Computed values

C54 titanium digermanide, -0.75% uniaxial strain along [010] | GGA-PBEsol | density of states within about 0.2 eV of the Fermi energy 0.356 states/eV per atom | strain-induced change in total energy 0.805 meV/atom | uniaxial stress σ (positive in tension) -2.018 GPa
ZrNbN2 (P-6m2), +1.2% uniaxial strain along [11-20] | LDA | density of states within about 0.2 eV of the Fermi energy 0.403 states/eV per atom | Fermi-surface average of v_F 4.140 10⁵ m/s
orthorhombic Mn₂InB₂ (Cmmm), on the lattice of Mn2AlB2 | LDA | density of states within about 0.2 eV of the Fermi energy 0.708 states/eV per atom
trigonal HfPt₂Se₆ (P3̄m1), +0.5% uniaxial strain along [1-100] | LDA | density of states within about 0.2 eV of the Fermi energy 0.145 states/eV per atom
orthorhombic ZrWSi₂ (Pmmm), at 3 GPa | r²SCAN+rVV10 | density of states within about 0.2 eV of the Fermi energy 0.510 states/eV per atom | Fermi-surface average of v_F 5.859 10⁵ m/s
NbTaO4 (I-4m2) | GGA-PBEsol | density of states within about 0.2 eV of the Fermi energy 0.254 states/eV per atom
trigonal Co₃PdNi₂ (P3m1) | revPBE | density of states within about 0.2 eV of the Fermi energy 1.153 states/eV per atom | spin polarisation of the electronic states near the Fermi level -71.54 % | maximum spin magnetic moment on a single atom 1.830 μB
cubic Sn₃Sb₂ (Pn3̄m), on the lattice of Zn3Sb2 | r²SCAN (remark: doubtful: the k-mesh, or the interpolation on it, may be too coarse) | density of states within about 0.2 eV of the Fermi energy 0.513 states/eV per atom
MnZnO2 (P3m1), -1.5% biaxial strain in the (0001) plane | GGA-PBEsol | density of states within about 0.2 eV of the Fermi energy 0.102 states/eV per atom | spin polarisation of the electronic states near the Fermi level 78.18 % | maximum spin magnetic moment on a single atom 4.322 μB | strain-induced change in total energy 2.954 meV/atom | mean biaxial stress (tension positive) -2.444 GPa
tetragonal Ba₂TiRuO₆ (P4/mmm), -1% biaxial strain in the (001) plane | GGA-PBEsol | density of states within about 0.2 eV of the Fermi energy 0.369 states/eV per atom | spin polarisation of the electronic states near the Fermi level 11.06 % | strain-induced change in total energy 3.317 meV/atom | mean biaxial stress (tension positive) -3.841 GPa
MnP-type NiSi (Pnma), +1% biaxial strain in the (001) plane | GGA-PBE | density of states within about 0.2 eV of the Fermi energy 0.258 states/eV per atom | strain-induced change in total energy 2.326 meV/atom | mean biaxial stress (tension positive) 2.962 GPa
TaMoSeTe3, sheet, +0.5% uniaxial strain in its plane, at right angles to a shortest lattice vector | GGA-PBEsol | density of states within about 0.2 eV of the Fermi energy 0.803 states/eV per atom | strain-induced change in total energy 0.169 meV/atom | σ_2D (uniaxial, tensile positive) 0.348 N/m
cubic VHf (Pm3̄m) | GGA-PBEsol (remark: not the ground state) | density of states within about 0.2 eV of the Fermi energy 1.621 states/eV per atom | Fermi-surface average of v_F 3.287 10⁵ m/s | spin polarisation of the electronic states near the Fermi level -16.54 % | Hill shear modulus 25.29 GPa | Young's modulus E in the Hill approximation 70.23 GPa | c11 132.1 GPa
tetragonal MnAu₂ (I4/mmm) | r²SCAN | density of states within about 0.2 eV of the Fermi energy 0.313 states/eV per atom | Fermi-surface average of v_F 8.758 10⁵ m/s | spin polarisation of the electronic states near the Fermi level -12.60 % | maximum spin magnetic moment on a single atom 4.030 μB; vs experimental value: ordered moment = 3.6 μB (powder, for Mn, 0 K, neutron diffraction)
GeSn7 (P-43m), +0.8% uniaxial strain along [110] | SCAN | density of states within about 0.2 eV of the Fermi energy 0.080 states/eV per atom | strain-induced change in total energy 0.384 meV/atom | uniaxial stress σ (positive in tension) 0.483 GPa
monoclinic IrPtGeSi (Pm), -3% biaxial strain in the (001) plane | LAK | density of states within about 0.2 eV of the Fermi energy 0.137 states/eV per atom
orthorhombic GaB₃N₃Sb (Pmm2) | r²SCAN+D3(BJ) | density of states within about 0.2 eV of the Fermi energy 0.099 states/eV per atom
WMoP2As2 (Cm), -1% biaxial strain in the (100) plane | GGA-PBEsol | density of states within about 0.2 eV of the Fermi energy 0.178 states/eV per atom | strain-induced change in total energy 3.484 meV/atom | mean biaxial stress (tension positive) -3.535 GPa
alpha-Sn (Fd-3m), -0.5% biaxial strain in the (001) plane | PBE+D3(BJ) | density of states within about 0.2 eV of the Fermi energy 0.062 states/eV per atom | strain-induced change in total energy 0.310 meV/atom | mean biaxial stress (tension positive) -0.289 GPa
PbTl₂GeTe₂, nanosheet, +2.4% uniaxial strain along a shortest lattice vector | GGA-PBE (remark: doubtful) | density of states within about 0.2 eV of the Fermi energy 0.059 states/eV per atom
Si3CGe2 (Imm2), +1% uniaxial strain along [010] | GFN1-xTB (tight binding) | density of states within about 0.2 eV of the Fermi energy 0.054 states/eV per atom | strain-induced change in total energy 0.839 meV/atom | uniaxial stress σ (positive in tension) 1.468 GPa
rhombohedral TiTaC₂ (R3̄m), -3% biaxial strain in the (0001) plane | GGA-PBEsol | density of states within about 0.2 eV of the Fermi energy 0.291 states/eV per atom | Fermi-surface average of v_F 6.972 10⁵ m/s | strain-induced change in total energy 39.37 meV/atom | mean biaxial stress (tension positive) -20.79 GPa
Mo2P (I41/amd) | revPBE | density of states within about 0.2 eV of the Fermi energy 1.375 states/eV per atom
LaYCu2Sb4 (P4mm), +2.4% uniaxial strain along [100] | GGA-PBEsol | density of states within about 0.2 eV of the Fermi energy 0.326 states/eV per atom | strain-induced change in total energy 3.552 meV/atom | uniaxial stress σ (positive in tension) 1.912 GPa
tetragonal AuInSe₂ (I4/mcm) | r²SCAN (remark: doubtful) | density of states within about 0.2 eV of the Fermi energy 0.117 states/eV per atom
RuRh (C2) | GGA-PBE | density of states within about 0.2 eV of the Fermi energy 0.973 states/eV per atom
YCo5 (P6/mmm) | rev-vdW-DF2 | density of states within about 0.2 eV of the Fermi energy 1.625 states/eV per atom | spin polarisation of the electronic states near the Fermi level -74.59 % | maximum spin magnetic moment on a single atom 1.429 μB; vs experimental value: ordered moment = 1.72 μB (CaCu5 type, for Co, 3g site, neutron diffraction)
rhombohedral PtAgCu₂ (R3m) | GGA-PBEsol | density of states within about 0.2 eV of the Fermi energy 0.342 states/eV per atom | Fermi-surface average of v_F 8.763 10⁵ m/s | direction-averaged Drude plasma frequency 7.192 eV | ab-plane unscreened plasma frequency 7.645 eV | c-axis Drude plasma frequency 6.188 eV | product of resistivity and electron mean free path, averaged over directions 8.644 10⁻¹⁶ Ω m²
tetragonal V₂CN (P4/mmm) | r²SCAN | density of states within about 0.2 eV of the Fermi energy 0.648 states/eV per atom | Fermi-surface average of v_F 4.731 10⁵ m/s
NaLiNb2S6 (R32) | vdW-DF-C09 | density of states within about 0.2 eV of the Fermi energy 0.132 states/eV per atom
hexagonal WReS₄ (P6̄m2) | rSCAN | density of states within about 0.2 eV of the Fermi energy 0.609 states/eV per atom
TiCrCo2Sb2 (R3m), +1.5% uniaxial strain along [11-20], other dimensions held | vdW-DF | density of states within about 0.2 eV of the Fermi energy 0.516 states/eV per atom | spin polarisation of the electronic states near the Fermi level 99.58 % | maximum spin magnetic moment on a single atom 2.509 μB